First-principles data

Ca2Si2As3Br3 (Cm) was studied in PET-OMAD-S (machine-learned potential), where its ΔEf equals -0.70 eV/atom.
Pt2Li3AgH4 (C2) was studied in LDA (remark: doubtful), where its ΔEf equals -0.47 eV/atom.
Within r²SCAN, FeB-type YNi (remark: doubtful: it includes the strain energy of another functional's geometry) is found to have a ΔEf of -0.40 eV/atom.
Within LAK, AsSbSeTe2 (Imm2) (remark: doubtful: it includes the strain energy of another functional's geometry) is found to have a ΔEf of 0.27 eV/atom.
A sheet of SbNbSe4 (P2/m) (1 layer) was studied in rVV10 (remark: doubtful: it includes the strain energy of another functional's geometry), where its ΔEf equals -0.33 eV/atom.
Within LDA, ordered Zr0.5Ti0.5Br (P3m1) (remark: doubtful: it includes the strain energy of another functional's geometry) is found to have a ΔEf of -1.12 eV/atom.
ordered In0.4Al0.6Sb (R3m) was studied in r2SCAN+D4 (remark: doubtful: it includes the strain energy of another functional's geometry), where its ΔEf equals -0.22 eV/atom.
TaW2Ru9 (P-3m1) was studied in GGA-PBEsol, where its ΔEf equals -0.08 eV/atom.
Within SevenNet-0 (machine-learned potential), potassium niobium oxide (Pm-3m) is found to have a ΔEf of -2.47 eV/atom. Experimentally, KNbO3 (orthorhombic perovskite, Amm2) has a formation enthalpy of -1336 kJ/mol, or -2.769 eV/atom (powder, 298 K, oxide melt solution calorimetry with thermochemical cycle).
ordered Al0.375In0.375Ga0.25P0.25As0.75 (Pm) was studied in RPBE+D3 (remark: doubtful: it includes the strain energy of another functional's geometry), where its ΔEf equals -0.37 eV/atom.
Within GGA-PBEsol, ordered Sn0.5Ge0.25Si0.25O2 (P-1) is found to have a ΔEf of -1.94 eV/atom.
Within PBE+D3(BJ), WMo3S8 (Cm) is found to have a ΔEf of -1.01 eV/atom.
Within LDA, ZrPtSi2 (Pmn21) (remark: doubtful: it includes the strain energy of another functional's geometry) is found to have a ΔEf of -0.79 eV/atom.
Y2Sc2Si3 (P-6m2) was studied in r²SCAN, where its ΔEf equals -0.47 eV/atom.
A sheet of ordered InSe0.5S0.5 (R3m) (1 layer) was studied in r2SCAN+D3(BJ) (remark: doubtful: it includes the strain energy of another functional's geometry), where its ΔEf equals -0.64 eV/atom.
Within SevenNet-l3i5+D3(BJ) (machine-learned potential), ordered Sn0.5Si0.5O2 (F222) is found to have a ΔEf of -2.03 eV/atom.